wurtzite boron nitride was studied in HSE06, where its calculated lowest direct band-gap energy E_dir equals 10.05 eV. In the lab, BN (hexagonal (h-BN), P63/mmc) shows a smallest direct gap of 6.45 eV (film, doped, 300 K, photocurrent excitation spectroscopy). Within PBE, rock-salt lutetium monoselenide is found to have an average volume per atom of 22.5 Å^3/atom. When LuSe (Fm-3m) is measured, the volume is 21.67 Å³/atom (diffraction). Within PET-OMat-S (machine-learned potential), Ni3Pt (Cmmm) is found to have an E_f of -0.05 eV atom⁻¹. Within PBE, Ag3Cu2GaNi2 (Pmmm) is found to have a density of states at the Fermi level of 0.309 states/eV per atom. Within PBE, a free-standing 2D crystal of SeTeV is found to have an E_vac − E_CBM of 5.04 eV. ordered Ge0.5Si0.5O2 (C222_1) (+2% axial strain in the [001] direction) was studied in PET-OMat-S (machine-learned potential), where its average volume per atom equals 15.6 Å^3/atom. Within PET-MAD-S 1.6 (machine-learned potential), Ti5Se4 (I4/m) (+1.5% biaxial strain in the (001) plane) is found to have a strain energy of 4.545 meV/atom and a half-trace of the in-plane stress tensor (compression negative) of 2.594 GPa. copper indium disulfide (C2/m) was studied in PET-MAD-S 1.6 (machine-learned potential) (remark: without LO-TO splitting), where its highest optical phonon frequency at Γ equals 272 1/cm. Measurements on CuInS2 (I-42d) find a highest zone-centre phonon of 328 cm⁻¹ (infrared spectroscopy). Within PET-OMAD-S (machine-learned potential), Ag5CuSn2 (Pmm2) is found to have an average volume per atom of 17.4 Å^3/atom. Within SevenNet-l3i5+D3(BJ) (machine-learned potential), tetrachlorostannane (P2/c) (+1.6% (001) biaxial strain) is found to have an average volume per atom of 27.9 Å^3/atom. Within PET-MAD-S 1.6+D3(BJ) (machine-learned potential), Cu3PS4 (Pmn21) (+2.25% shear strain between [100] and [001]) is found to have a strain energy of 0.835 meV/atom and a shear stress of 0.711 GPa. Within HSE06@PBE, aluminium orthophosphate (P6_3mc) (+2.4% (0001) biaxial strain) is found to have a calculated lowest direct band-gap energy E_dir of 6.900 eV. NbO6Sr2Ti (P4/mmm) was studied in SevenNet-l3i5 (machine-learned potential) (remark: without LO-TO splitting), where its highest optical phonon frequency at Γ equals 596 1/cm. Within PBE, Co3La2 (Cmce) ((001) plane strained biaxially by +2%, remaining dimensions unchanged) is found to have a mean distance to the closest neighbouring atom of 2.657 Å, a d_min(Co–first shell) of 2.432 Å and a longest Co–neighbour distance in the first coordination sphere of 2.467 Å. CsCl-type rhodium aluminide was studied in LDA, where its DOS within ~0.2 eV of EF equals 0.265 states/eV per atom, its Fermi-surface average of vF equals 5.742 10⁵ m/s, its shear modulus (VRH average) equals 99.44 GPa, its Young's modulus (Voigt–Reuss–Hill average) equals 259.6 GPa, its elastic constant C11 equals 323.4 GPa and its elastic constant C12 equals 171.7 GPa. Within PBEsol, ordered Hf0.5Ti0.5NbO4 (C222) is found to have an E_f of -2.91 eV atom⁻¹. ordered CoCuIn0.5Ga0.5 (P-6m2) was studied in PBE, where its largest local spin magnetic moment μ_spin equals 1.220 μB. Within PBEsol, Li2PtF6 (P42/mnm) is found to have a lowest optical-branch frequency at the BZ center (negative for an imaginary mode) of 47.71 1/cm, a one-third of the trace of the high-frequency dielectric tensor of 2.705, a mean long-wavelength refractive index of 1.645 and a birefringence n∥ − n⊥ relative to the optic axis of 0.069. When it is measured, the refractive index is 1.566 (single crystal, least principal value). Au7Mo (Im-3m) was studied in PBE, where its net magnetization equals 0.47 Bohr magnetons per atom. 2H β-gallium monoselenide (-0.75% (0001) biaxial strain) was studied in PBE+D3(BJ), where its lowest optical-branch frequency at the BZ center (negative for an imaginary mode) equals 18.88 1/cm. Al5Cu3Ni2 (P4/mmm) was studied in PBE (remark: doubtful: the k-mesh, or the interpolation on it, may be too coarse), where its DOS within ~0.2 eV of EF equals 0.308 states/eV per atom. CdF3Li (Pm-3m) was studied in LDA (remark: without LO-TO splitting), where its highest optical phonon frequency at Γ equals 649 1/cm. Within PBEsol, ordered Sr0.5Ca0.5PbO3 (I-42m) (remark: doubtful: it includes the strain energy of another functional's geometry) is found to have an E_f of -1.76 eV atom⁻¹. Within PBEsol, calcite-type indium(III) borate (-1.5% (0001) biaxial strain) is found to have a static dielectric constant ε0 of 10.1. platinum (Im-3m) was studied in WC (remark: doubtful: it includes the strain energy of another functional's geometry), where its energy with respect to the hexagonal close-packed structure equals 63.72 meV/atom. Within PBE, CoFe3Ni2 (C2/m) (+3% (001) biaxial strain) is found to have a DOS within ~0.4 eV of EF of 0.965 states/eV per atom, a spin polarization P close to the Fermi level of -47.03 %, a largest local spin magnetic moment μ_spin of 2.685 μB, a strain energy of 12.73 meV/atom and a half-trace of the in-plane stress tensor (compression negative) of 5.323 GPa. Within SevenNet-l3i5 (machine-learned potential), GeSi5C6 (P3m1) (-1.5% biaxial strain in the (0001) plane) (remark: without LO-TO splitting) is found to have a highest optical phonon frequency at Γ of 884 1/cm. CrMnO4 (Cmmm) was studied in SevenNet-l3i5 (machine-learned potential), where its average volume per atom equals 9.9 Å^3/atom. In experiments on CrMnO4 (Cmcm), the volume is 12.84 Å³/atom (298 K, diffraction). Within MACE-MPA-0 (machine-learned potential), ordered Sc0.5Al0.5N (P-6m2) (same cell size and shape as InAlN2) is found to have a lowest optical-branch frequency at the BZ center (negative for an imaginary mode) of -236.0 1/cm. Within PBE, BSi2Ta (R3m) (at 8 GPa) is found to have an average volume per atom of 13.3 Å^3/atom. Within PET-OMat-S (machine-learned potential), Pd3Ni3In2Sb2 (Pmm2) is found to have a shear modulus (VRH average) of 27.53 GPa, a Young's modulus (Voigt–Reuss–Hill average) of 76.50 GPa, a Poisson's ratio from the Hill-averaged bulk and shear moduli of 0.389, a longitudinal acoustic velocity (polycrystalline average) of 4.098 km/s, a transverse wave speed cT in a polycrystalline solid of 1.744 km/s and a Debye temperature from elastic constants of 224.9 K. Within PBE0, B3InP4 (P-43m) is found to have a calculated lowest direct band-gap energy E_dir of 1.418 eV.